Calculated properties

[HSE06] Sc2Si3O9 (space group P-1): calculated band gap = 6.48 eV
[r2SCAN+rVV10] ordered Sr0.5Ca0.5SnN2 (space group R-3m): formation energy = -0.60 eV per atom
[PBEsol] Fe3Rh (space group Pm-3n): phonon-limited resistivity at 300 K along the best direction = 22.47 μΩ cm, mean spin polarisation of a current that phonons alone scatter = 46 %, size of the mean spin polarisation of a current that phonons alone scatter = 46 %, largest spin polarisation along any direction of a current that phonons alone scatter = 46 %
[r2SCAN+rVV10] La2Ac4O6Te3 (space group Fmmm): density = 7.80 g/cm³, energy above competing phases = 4 meV/atom, cohesive energy = 6.55 eV/atom
[r2SCAN] HfO2 (space group Pnma): formation energy = -3.77 eV per atom; vs measured: HfO2 (phase not stated): formation enthalpy -1145 kJ/mol (298 K)
[r2SCAN] Ti5O9 (space group C2/m): volume = 11.0 Å³ per atom; vs measured: Ti5O9 (P-1): volume 10.61 Å³/atom (diffraction)
[r2SCAN+rVV10] Pb2YAgTe4 (space group Cmmm): magnetic moment = 0.00 μB per atom
[a learned potential, on a structure that the potential relaxed and DFT didn't] Eu2Cu9In8 (space group R-3m): volume by a learned potential, on a structure that it relaxed and DFT didn't = 18.04 Å³ per atom, formation energy by a learned potential, on a structure that it relaxed and DFT didn't = -0.202 eV per atom, energy above rivals by a learned potential, on a structure that it relaxed and DFT didn't = 36 meV per atom
[r2SCAN] LiGa2Ge2 (space group I-42d): formation energy = -0.16 eV per atom
[r2SCAN+rVV10] K3Mo2O7Br (space group P6_3/mmc), (0001) facet: surface energy = 0.13 J/m²
[r2SCAN] TiSiSe (space group P4/nmm): magnetic moment = 0.00 μB per atom
[DD-r2SCANH with spin-orbit coupling] HgBe3Te4 (space group C2): excess of the least direct gap over the band gap by DD-r2SCANH = 0.10 eV
[derived from displacements and Berry phases for the dielectric response (r2SCAN+U)] CaCoTi2O6 (space group R3): mean frequency of the polar vibrations = 248 cm⁻¹
[r2SCAN+U] BaCuO2 (space group Cmcm): density = 5.86 g/cm³, energy above competing phases = -25 meV/atom
[r2SCAN+DMFT at 600 K with a fixed double counting, paramagnetic, with an assumed rate for phonons] TiVFe4Si2 (space group R-3m), double counting: fixed, bands: r2scan, kelvin: 600 (remark: with mostly assumed scattering): resistivity at 600 K by DMFT = 198 μΩ cm
[r2SCAN+rVV10] CaCdSi2As4 (space group I-4): formation energy = -0.38 eV per atom
[G0W0@r2SCAN, with spin-orbit coupling where it matters, at 300 K] Zn2Sc3SbS8 (space group R-3m), start: r²SCAN, carriers: holes: density-of-states mass of the holes by G0W0 = 3.57 mₑ
[r2SCAN] Y2TaIr2PtSb3 (space group I-4m2), (001) facet: work function = 3.29 eV
[AMSET without the carriers' screening of phonons (r2SCAN's bands fitted to HSE06's, with spin-orbit coupling)] BaSn3S4 (space group Pm): share of polar phonons in the pure crystal's scattering of holes at 600 K = 96 %, ratio of the best axis's peak power factor with holes at 600 K by AMSET to the worst axis's at that doping = 11.1, peak power factor with holes at 600 K by AMSET along the best axis = 8.2 μW/(cm K²), conductivity with 10¹⁹ holes per cm³ at 600 K by AMSET = 29 S/cm, mobility with 10¹⁹ holes per cm³ at 600 K by AMSET = 18 cm²/(V s)
[r2SCAN, with independent particles] Sn3Ge (space group P-4m2): film's extinction coefficient k at 193 nm = 2.07, film's refractive index n at 193 nm = 0.64, thickness for an optical density of 3 at 193 nm = 56 nm
[r2SCAN] cotunnite-type ZrO2: density = 6.74 g/cm³, energy above competing phases = 89 meV/atom, cohesive energy = 7.44 eV/atom; vs measured: ZrO2 (phase not stated): density 5.76 g/cm³, cohesive energy 7.6 eV per atom
[r2SCAN] ordered AuIn0.5Ga0.5Te2 (space group Pccm): bulk modulus = 16 GPa
[r2SCAN+rVV10] Ta2Re4B3 (space group Ima2): formation energy = -0.40 eV per atom
[r2SCAN+U] K5CuO2(O2) (space group Cc): volume = 19.4 Å³ per atom